DFT results

We ran WC on In (Pm-3m, No. 221) and found that its density of states within about 0.2 eV of the Fermi energy is 0.561 states/eV per atom and its avg. Fermi velocity vF is 13.08 10⁵ m/s. When ordered Ga0.8Al0.2As (Cm, No. 8) is calculated with GGA-PBE, the directionally averaged hole effective mass (harmonic mean) is 0.076 m_0. We ran GGA-PBEsol on CoNiSi4 (P4/mmm, No. 123) ((001) biaxial strain, ε = -1%) and found that its lattice strain perpendicular to the (001) planes is 1.238 %. We ran DFT-LDA on TaVMoO8 (P1, No. 1) (ordered P1 structure with 100% unlike-atom pairs) (remark: doubtful: it includes the strain energy of another functional's geometry) and found that its ΔHf is -2.6 eV atom⁻¹. When Sn4GeSi7 (Cm, No. 8) (uniaxial ε_[010] = +2%, ε⊥ = 0) is calculated with GGA-PBEsol, the density of states within about 0.4 eV of the Fermi energy is 0.141 states/eV per atom, the strain energy per atom is 2.729 meV atom⁻¹ and the tension-positive uniaxial stress is 1.941 GPa. We ran GGA-PBEsol on Sr2PbSnO6 (C2/m) and found that its volume is 14 Å³ per atom. When MnNbO4 (P2/c) is calculated with HSE (remark: not the ground state), the maximum atom-resolved spin moment is 3.302 Bohr magnetons. We ran GGA-PBEsol on 3R-InAgO2 (remark: doubtful: the gap is so narrow that the bands may be inverted) and found that its directionally averaged hole effective mass (harmonic mean) is 1.093 m_0. We ran r²SCAN on KScTi2O6 (Amm2, No. 38) and found that its ΔHf is -3.2 eV atom⁻¹. When rutile HfO2 ((001) biaxial strain, ε = -1%) is calculated with PET-MAD-S 1.6+D3(BJ) (machine-learned potential), the volume is 12 Å³ per atom. In experiments on unstrained HfO2 (P21/c), the volume is 11.53 Å³/atom (diffraction). When ordered Sn0.25Si0.75 (Fmm2, No. 42) (uniaxial ε_[001] = +3%, ε⊥ = 0) is calculated with PET-MAD-S 1.6 (machine-learned potential), the lowest optical-branch frequency at the BZ center (negative for an imaginary mode) is 115.8 cm-1. We ran r²SCAN on TiNbRu4Al2 (R-3m, No. 166) ((0001) biaxial strain, ε = +1%) and found that its cell parameter a is 4.359 angstrom, its lattice parameter c is 20.97 angstrom, its density is 8.649 g cm⁻³, its mean distance to the closest neighbouring atom is 2.603 angstrom, its minimum first-shell distance around Nb is 2.625 angstrom and its longest Nb–X distance (X = first-shell neighbor) is 2.665 angstrom. When GeSi3 (P2/m) (-2.4% biaxial strain in the (100) plane) is calculated with GFN1-xTB (tight binding), the volume is 22 Å³ per atom. When CaSe2 (I4/mmm, No. 139) (under uniaxial strain of +2% in the [001] direction) is calculated with PBEsol+D3, the volume is 25 Å³ per atom. When TiV2W3N6 (Imm2) (-1.5% uniaxial strain along [001]) is calculated with r²SCAN, the cell parameter a is 5.528 angstrom, the lattice parameter b is 8.528 angstrom, the lattice parameter c is 4.823 angstrom, the density is 11.47 g cm⁻³, the mean distance to the closest neighbouring atom is 2.113 angstrom and the minimum first-shell distance around W is 2.121 angstrom. We ran GGA-PBE on ordered Ge0.1Si0.9 (I-4m2, No. 119) (under uniaxial strain of +1.6% in the [100] direction) and found that its directionally averaged hole effective mass (harmonic mean) is 0.207 m_0. We ran GGA-PBE on Li2SrTa2Se7 (I4/mmm) (on the lattice of Li2SrTa2S7) and found that its density of states within about 0.4 eV of the Fermi energy is 0.212 states/eV per atom. When hexagonal La2O3 (P-3m1) (+3% biaxial strain in the (0001) plane) is calculated with PET-OMAD-S (machine-learned potential) (remark: doubtful: it relaxed to a cell whose proportions differ from the given one's by over 8%), the strain energy per atom is 23.55 meV atom⁻¹ and the average of the two in-plane principal stresses (tension taken as positive) is 6.680 GPa. When D022 TiAl3 (I4/mmm) is calculated with GGA-PBEsol, the density is 3.435 g cm⁻³, the mean distance to the closest neighbouring atom is 2.699 angstrom, the cell parameter a is 3.817 angstrom, the lattice parameter c is 8.546 angstrom and the average nearest-neighbor distance at the 12-coordinate Ti site is 2.810 angstrom. When it is measured, the density is 3.45 g/cm³ (D0_22) and a = 3.846, c = 8.594 Å (D0_22). When S (P3121) is calculated with PBE+D4, the volume is 23 Å³ per atom. Experiment gives S (Fddd) a volume of 25.32 Å³/atom (diffraction). We ran GGA-PBE on Ca2GaSb (Amm2, No. 38) and found that its density of states within about 0.2 eV of the Fermi energy is 0.648 states/eV per atom and its avg. Fermi velocity vF is 3.456 10⁵ m/s. When zabuyelite (Li2CO3) ((001) biaxial strain, ε = +1.6%) is calculated with SevenNet-0 (machine-learned potential), the strain energy per atom is 1.730 meV atom⁻¹ and the average of the two in-plane principal stresses (tension taken as positive) is 1.677 GPa. We ran DFT-LDA on CsSbP2O8 (P-3, No. 147) (under uniaxial strain of +1.6% in the [0001] direction) and found that its calculated bandgap is 3.2 eV. When GaAl2BP4 (Pm, No. 6) ((001) biaxial strain, ε = +2%) is calculated with MACE-MPA-0 (machine-learned potential), the volume is 19 Å³ per atom. We ran PET-OMat-S (machine-learned potential) on GaBP2 (P-4m2, No. 115) (at a pressure of 20 GPa) and found that its volume is 14 Å³ per atom. When Pb2SSe (P4/mmm) is calculated with DFT-LDA, the calculated bandgap is 0.2 eV. In the lab, PbS0.5Se0.5 (alloy, Fm-3m) shows a band gap of 0.33 eV (300 K). When a 2D slab of NiO is calculated with MS2 (remark: doubtful: the run may have ended in a false, metastable or unconverged electronic or spin state), the work function Φ is 4.8 eV. When In2O3 (P3121, No. 152) ((11-20) biaxial strain, ε = -0.5%) is calculated with PBE0@PBE, the calculated minimum direct energy gap is 2.193 eV. In the lab, unstrained In2O3 (Ia-3) shows an optical gap of 3.7 eV (roughly, the onset of strong absorption, above a weak onset, at an unstated temperature). When Ir2Pd (I4/mmm, No. 139) (uniaxial ε_[001] = -4.5%, ε⊥ = 0) is calculated with PET-MAD-S 1.6 (machine-learned potential) (remark: without LO-TO splitting), the highest-frequency Γ mode without LO–TO splitting is 223 cm-1. We ran GGA-PBEsol on Fe2TeO6 (P42/mnm) (no spin) and found that its cell parameter a is 4.410 angstrom, its lattice parameter c is 8.932 angstrom, its density is 6.410 g cm⁻³ and its mean distance to the closest neighbouring atom is 1.890 angstrom. When Fe2TeO6 (P42/mnm) is measured, a = 4.601, c = 9.081 Å (powder, diffraction). We ran PBE+D3(BJ) on Al4Te2SeS (P3m1, No. 156) and found that its volume is 27 Å³ per atom. We ran GGA-PBEsol on ZrNb5CN5 (P3m1, No. 156) (under uniaxial strain of +1% in the [11-20] direction) and found that its density of states within about 0.4 eV of the Fermi energy is 0.291 states/eV per atom, its strain energy per atom is 1.477 meV atom⁻¹ and its tension-positive uniaxial stress is 4.777 GPa.